GdV6Sn6 (P6/mmm): calculated and measured properties

Net moment. Calculations give 0.375 μB/atom with r²SCAN. Experiment gives 0.5385 μB (saturation moment per atom, MgFe6Ge6-type hexagonal, single crystal, in a saturating field, 2 K, isothermal magnetisation).

Lattice constant c. Calculations give 9.148 Å with PBEsol. Measurements give 9.18 Å (MgFe6Ge6-type hexagonal, single crystal, 300 K, single-crystal X-ray diffraction) and 9.205 Å (single crystal, single-crystal X-ray diffraction).

Lattice constant a. Calculations give 5.441 Å with PBEsol. Experiment gives 5.535 Å (MgFe6Ge6-type hexagonal, single crystal, 300 K, single-crystal X-ray diffraction) and 5.54 Å (single crystal, single-crystal X-ray diffraction).